When La2MoO12Te3 (Pnma) is calculated with HSE06, the calculated least direct gap is 4.30 eV.
We ran r2SCAN+rVV10 on CdCs3Br4Cl (I4/mcm) and found that its calculated least direct gap is 3.86 eV.
We ran HSE06 on AuCl (I41/amd) and found that its calculated least direct gap is 2.14 eV.
We ran HSE06 on Pb2InI5 (I4/mcm) and found that its calculated least direct gap is 2.45 eV.
We ran HSE06 on PbHF13As2 (P21/c) and found that its calculated least direct gap is 7.29 eV.
We ran HSE06 on Tl3SeBr (Cmcm) and found that its calculated least direct gap is 0.91 eV.
We ran HSE06 on lead(IV) fluoride (I41/amd) and found that its calculated least direct gap is 3.23 eV.
When MgY2Te4 (Fd-3m) is calculated with HSE06, the calculated least direct gap is 1.32 eV.
When half-Heusler zirconium nickel stannide is calculated with HSE06, the calculated least direct gap is 1.23 eV. When it is measured, the smallest direct gap is 1.0 eV (half-Heusler, single crystal, optical reflectivity with Kramers-Kronig analysis).
When BiHoO3 (R3c) is calculated with HSE06 (remark: 4f levels left out), the calculated least direct gap is 4.51 eV.
When CaRa2F6 (P-3) is calculated with r2SCAN+rVV10, the calculated least direct gap is 7.25 eV.
When 2D layered perovskite caesium antimony iodide is calculated with HSE06, the calculated least direct gap is 1.86 eV.
We ran r2SCAN on lanthanum oxycyanamide (Fmmm) and found that its calculated least direct gap is 2.83 eV.
We ran HSE06 on Rb2PdN2O4Cl2 (Cmce) and found that its calculated least direct gap is 3.67 eV, its density is 3.04 g/cm³ and its energy above competing phases is 58 meV/atom.
When TlNbO4 (P2/c) is calculated with HSE06, the calculated least direct gap is 3.68 eV.
When PtTl2Se4 (I4/m) is calculated with HSE06, the calculated least direct gap is 0.62 eV.